First-principles data

Bi2O2S (space group I4/mmm) was studied in GGA-PBE, where its atomic volume equals 18.2 Å³ per atom.

Si3CSn2 (space group Cm) was studied in GGA-PBEsol, where its ρ equals 4.797 g/cm³, its average nearest-neighbor distance ⟨dNN⟩ equals 2.159 Å, its lattice parameter a equals 13.63 Å, its unit-cell edge length b equals 3.213 Å, its length of lattice vector c equals 5.684 Å and its interaxial angle β in the conventional cell equals 111.8 °.

cubic ordered Hf0.5Zr0.5V2 (space group F-43m, no. 216) (1 + 1 superlattice) was studied in PET-OMat-S (machine-learned potential), where its atomic volume equals 16.4 Å³ per atom.

Within MACE-MPA-0+D3(BJ) (machine-learned potential), tetragonal potassium lithium telluride (KLiTe) (space group P4/nmm, no. 129) is found to have an atomic volume of 27.9 Å³ per atom. In the lab, KLiTe (P4/nmm) shows a volume of 30.12 Å³/atom (diffraction).